Computed values

AM05 gives Ba2CaCu2O8Tl2 in #139 a mean atomic volume of 14.7 Å³ per atom. Measurements on Ba2CaCu2O8Tl2 (I4/mmm) find a volume of 14.52 Å³/atom (diffraction).

rVV10 gives rock-salt FLi a mean atomic volume of 8.2 Å³ per atom. Measurements on FLi (Fm-3m) find a volume of 8.17 Å³/atom (diffraction).

r2SCAN+D4 gives LiCa3OsO6 in R-3c a mean atomic volume of 12.0 Å³ per atom. Experimentally, it has a volume of 12.17 Å³/atom (290 K, diffraction).

r2SCAN+rVV10 predicts that tetragonal KN3 in I4/mcm has a mean atomic volume of 15.8 Å³ per atom. In experiments on it, the volume is 16.62 Å³/atom (diffraction).

r2SCANh gives Rb(H2SeO3)(HSeO3) in P212121 a mean atomic volume of 13.8 Å³ per atom. In the lab, it shows a volume of 13.84 Å³/atom (diffraction).

HSE06+D3 predicts that 1T-ZrS2 in P-3m1 has a mean atomic volume of 21.4 Å³ per atom.

DFT-PBE predicts that LaB4 in P4/mbm has a mean atomic volume of 11.2 Å³ per atom. Experiment gives it a volume of 11.21 Å³/atom (diffraction).

optB86b-vdW predicts that cubic CdS in #216 has a mean atomic volume of 25.2 Å³ per atom. Measurements on it find a volume of 24.81 Å³/atom (diffraction).

rVV10 gives sphalerite-type CuF a mean atomic volume of 14.3 Å³ per atom.

DFT (r2SCAN) predicts that Cu2S4SiZn in #31 has a mean atomic volume of 17.9 Å³ per atom. Measurements on it find a volume of 18.26 Å³/atom (296 K, diffraction).

revPBE+D3 gives GdSi in #62 a mean atomic volume of 21.1 Å³ per atom. When it is measured, the volume is 22.12 Å³/atom (diffraction).

DFT (r2SCAN) predicts that La2O6S in #15 has a mean atomic volume of 13.8 Å³ per atom.

r2SCAN+rVV10 gives rock-salt CHf a mean atomic volume of 12.4 Å³ per atom.

vdW-DF2 predicts that Ba2O8V2Zn in #14 has a mean atomic volume of 16.4 Å³ per atom. Measurements on Ba2O8V2Zn (P21/c) find a volume of 15.12 Å³/atom (diffraction).

vdW-DF3-opt2 predicts that cubic Gd2O3 has a mean atomic volume of 15.7 Å³ per atom. In the lab, it shows a volume of 15.70 Å³/atom (diffraction).

rev-vdW-DF2 predicts that Cr2O3 in #167 has a mean atomic volume of 9.5 Å³ per atom. Experiment gives it a volume of 9.65 Å³/atom (diffraction).

OFR2 predicts that half-Heusler NiSnTi has a mean atomic volume of 16.9 Å³ per atom. Experimentally, NiSnTi (F-43m) has a volume of 17.44 Å³/atom (diffraction).

DFT-PBE predicts that Cu2Mg in #227 has a mean atomic volume of 14.6 Å³ per atom. Measurements on it find a volume of 14.42 Å³/atom (diffraction).

vdW-DF2 predicts that rhombohedral LaAlO3 in R-3c has a mean atomic volume of 11.7 Å³ per atom. When it is measured, the volume is 10.85 Å³/atom (diffraction).

HSEsol gives CeNi2Al3 in P6/mmm a mean atomic volume of 16.1 Å³ per atom.

DFT (r2SCAN) gives Ba2BiInSe5 in Cmc21 a mean atomic volume of 31.3 Å³ per atom. As measured, it has a volume of 30.29 Å³/atom (293 K, diffraction).

HSEsol predicts that Ba2YInSe5 in Cmc21 has a mean atomic volume of 29.1 Å³ per atom. In the lab, it shows a volume of 29.37 Å³/atom (153 K, diffraction).

BLYP gives akimotoite (MgSiO3) in R-3 a mean atomic volume of 9.2 Å³ per atom. As measured, MgSiO3 (R-3) has a volume of 8.75 Å³/atom (diffraction).

optB86b-vdW gives Au3Hf in #59 a mean atomic volume of 17.9 Å³ per atom.

PBE0 gives B20 GaPd a mean atomic volume of 14.8 Å³ per atom. When GaPd (P213) is measured, the volume is 14.68 Å³/atom (295 K, diffraction).

rev-vdW-DF2 gives Ba3Se9Ta2 in #14 a mean atomic volume of 28.2 Å³ per atom. Experiment gives it a volume of 28.37 Å³/atom (273 K, diffraction).

DFT-PBE gives Heusler Co2MnSn a mean atomic volume of 13.4 Å³ per atom. In the lab, it shows a volume of 13.57 Å³/atom (diffraction).

r2SCAN+D4 predicts that beryllonite (BeNaO4P) in #14 has a mean atomic volume of 10.5 Å³ per atom. Experimentally, BeNaO4P (P21/c) has a volume of 10.74 Å³/atom (diffraction).

PBE0 predicts that B6Ba2H4O13 in #4 has a mean atomic volume of 10.0 Å³ per atom. In the lab, it shows a volume of 9.86 Å³/atom (296 K, diffraction).

DFT-PBE predicts that CdCuO6Se2 in #14 has a mean atomic volume of 16.1 Å³ per atom. When CdCuO6Se2 (P21/c) is measured, the volume is 14.13 Å³/atom (293 K, diffraction).

revPBE+D3 gives olivine-type Al2BeO4 a mean atomic volume of 8.2 Å³ per atom. Experiment gives it a volume of 8.14 Å³/atom (diffraction).

optB86b-vdW predicts that Al4B14Ba6O33 in #2 has a mean atomic volume of 12.5 Å³ per atom. In the lab, it shows a volume of 12.44 Å³/atom (290 K, diffraction).